DFT results

- AlGaIn2SSe3 [#156]: PBE+D3(BJ) volume per atom 26.0 Å³/atom
- lead zirconate titanate 50/50 (Pb2ZrTiO6) [#99], -1.2% biaxial strain in the (001) plane: PBEsol volume per atom 13.4 Å³/atom
- As2In5PSb2 [#160]: PBEsol volume per atom 30.1 Å³/atom
- WGeSi [Pm], -1% biaxial strain in the (001) plane: PBE volume per atom 14.3 Å³/atom
- thortveitite-type magnesium diarsenate: PBEsol volume per atom 11.9 Å³/atom [observed: volume 11.77 Å³/atom (diffraction)]
- GaIn5P6 [#115]: PBEsol volume per atom 24.4 Å³/atom
- Mo3NbS8 [#25], +3% uniaxial strain along [001]: GFN1-xTB (tight binding) (remark: doubtful: it relaxed to a cell whose proportions differ from the given one's by over 8%) volume per atom 17.7 Å³/atom
- CCo3Pb [#221]: SevenNet-0 (machine-learned potential) volume per atom 11.9 Å³/atom
- β-trisilicon tetranitride, +2.4% uniaxial strain along [1-100]: GFN1-xTB (tight binding) volume per atom 11.4 Å³/atom [observed: unstrained Si3N4 (P63/m): volume 10.39 Å³/atom (200 K, diffraction)]
- barium zirconium trisilicate (BaZrSi3O9) [#188], -1.5% biaxial strain in the (0001) plane: PET-MAD-S 1.6+D3(BJ) (machine-learned potential) volume per atom 14.0 Å³/atom
- diantimony trioxide (Sb2O3) [#114]: r2SCAN volume per atom 17.2 Å³/atom [observed: Sb2O3 (Fd-3m): volume 17.17 Å³/atom (diffraction)]
- Al2Co6Fe3In [#71], -2.4% biaxial strain in the (001) plane: MACE-MPA-0 (machine-learned potential) volume per atom 11.8 Å³/atom
- HfO8Si2Sn [#6]: MACE-MPA-0 (machine-learned potential) volume per atom 10.2 Å³/atom
- AlMn2O4 [#74], +1.5% biaxial strain in the (001) plane: PBE volume per atom 10.8 Å³/atom
- GeSi5N8 [R-3m], +1.6% biaxial strain in the (0001) plane: GFN1-xTB (tight binding) volume per atom 9.4 Å³/atom
- HfN2Zr [#123], +1% biaxial strain in the (001) plane: SevenNet-l3i5 (machine-learned potential) volume per atom 12.1 Å³/atom
- AsBaCo2O8P [#146]: PBE volume per atom 13.1 Å³/atom
- wurtzite gallium(III) phosphide [#186], +1.5% biaxial strain in the (11-20) plane: PBEsol volume per atom 20.5 Å³/atom [observed: unstrained GaP (F-43m): volume 20.24 Å³/atom (diffraction)]
- CaClNSn [#160]: PBEsol volume per atom 20.3 Å³/atom
- Al5N4As [I-4]: PBEsol volume per atom 12.3 Å³/atom
- WMo2Al [Ama2]: EAM (force field) volume per atom 16.5 Å³/atom
- rhombohedral elemental antimony: r2SCAN volume per atom 31.5 Å³/atom [observed: volume 29.96 Å³/atom (4 K, diffraction)]
- InO4ScZn [#160], +1.6% biaxial strain in the (11-20) plane: PET-OMat-S (machine-learned potential) volume per atom 13.3 Å³/atom
- PtSiV6 [#200]: MACE-MPA-0 (machine-learned potential) volume per atom 13.3 Å³/atom
- AgAlH8Tl4 [#65]: LDA volume per atom 15.5 Å³/atom
- N2NbTa [#164], +2.4% biaxial strain in the (0001) plane: PBE volume per atom 11.1 Å³/atom
- Hf2SSe3 [P-3m1], +1% biaxial strain in the (0001) plane: PBE+D3(BJ) volume per atom 23.9 Å³/atom
- Al2GaP3 [#8]: PBE volume per atom 20.9 Å³/atom
- SnCd3Zn2O6 [P3m1]: MACE-MPA-0 (machine-learned potential) volume per atom 15.6 Å³/atom
- C2SnTi [#166], -3.6% biaxial strain in the (0001) plane: revPBE volume per atom 11.5 Å³/atom
- rock-salt lead(II) selenide: PET-MAD-S 1.6 (machine-learned potential) volume per atom 29.6 Å³/atom [observed: volume 28.45 Å³/atom (120 K, diffraction)]
- BiKO2 [#166], at 7.5 GPa: r2SCAN+D3(BJ) volume per atom 15.9 Å³/atom [observed: BiKO2 (C2/c) at ambient pressure: volume 18.92 Å³/atom (diffraction)]